Simulation summary

## alpha-PbO2-type SnO2, at 6 GPa
r2SCAN meta-GGA results
lattice parameter a: 4.690 Å
lattice parameter b: 5.683 Å
c-axis lattice parameter: 5.193 Å
density: 7.233 g/cm^3
average nearest-neighbor distance: 2.015 Å
Sn-site bond length averaged over the 6 nearest neighbours: 2.052 Å
measured: SnO2 (Pbcn): a = 4.714, b = 5.727, c = 5.214 Å (powder, X-ray diffraction, on the paper's own axes); SnO2 (cassiterite, P42/mnm) at ambient pressure: density 6.95 g/cm³ (single crystal)

## C54 TiSi2 in Fddd
DFT-LDA results
remark: doubtful: it includes the strain energy of another functional's geometry
heat of formation: -0.67 eV per atom
measured: formation enthalpy -170.9 kJ/mol (powder, high-temperature calorimetry)

## Li2MnTa3O8 in R3m
PW91 results
electronic density of states near the Fermi level (within about 0.4 eV): 0.289 states/eV per atom
spin polarisation in the vicinity of the Fermi level: 6.12 %
maximum local spin moment: 3.992 μB

## HfZrGe2O8 in I-4, -1.5% biaxial strain in the (001) plane
SevenNet-0 (machine-learned potential) results
average volume per atom: 10.5 Å³ per atom

## SnGeTe2 in Pmn21
PET-MAD-S 1.6 (machine-learned potential) results
remark: doubtful: it includes the strain energy of another functional's geometry
heat of formation: -0.12 eV per atom

## In2GaAl2P5 in R3m
SevenNet-l3i5 (machine-learned potential) results
elastic modulus C44: 31.12 GPa
Poisson's ratio from the Hill-averaged bulk and shear moduli: 0.261
HV (empirical estimate): 5.451 GPa
longitudinal wave speed cL in a polycrystal: 5.505 km s⁻¹
polycrystalline transverse sound velocity: 3.130 km s⁻¹
elastic Debye temperature θD: 364.8 K

## Na2LaNdO4 in I-4m2, +1% uniaxial strain along [110]
DFT (PBEsol) results
remark: doubtful: the cell may not be fully relaxed
σ_uniaxial (tensile > 0): 1.110 GPa

## GaAlP2 in P-4m2, -2.4% biaxial strain in the (100) plane
PET-OMat-S (machine-learned potential) results
E(ε) − E(0): 12.95 meV atom⁻¹
half-trace of the in-plane stress tensor (compression negative): -4.197 GPa

## Bi2O2Se in I4/mmm
DFT (PBE) results
calculated min. direct gap: 1.314 eV

## MgSnGe2O4 in I4mm, at 1 GPa
DFT-LDA results
calculated band gap Eg: 0.73 eV

## Y2Sc3N5 in Immm
r2SCAN meta-GGA results
lattice parameter a: 3.301 Å
lattice parameter b: 4.690 Å
c-axis lattice parameter: 16.54 Å
density: 4.965 g/cm^3
average nearest-neighbor distance: 2.298 Å

## SbSBr in Pnma, +1.5% biaxial strain in the (001) plane
PET-OMAD-S+D3(BJ) (machine-learned potential) results
average volume per atom: 24.4 Å³ per atom
measured: unstrained SbSBr (Pnma): volume 26.75 Å³/atom (diffraction)

## MgCdZn2O4 in Amm2
r²SCAN+D3(BJ) results
average volume per atom: 13.3 Å³ per atom

## Al4P2AsSb in Pmm2
DFT (PBEsol) results
calculated min. direct gap: 0.603 eV

## Sn5Si7 in Cm
PET-OMat-S (machine-learned potential) results
min. optical phonon freq. at Γ (imag. as negative): 27.63 cm-1

## Al2PAs in R3m
HSE03 results
calculated min. direct gap: 2.777 eV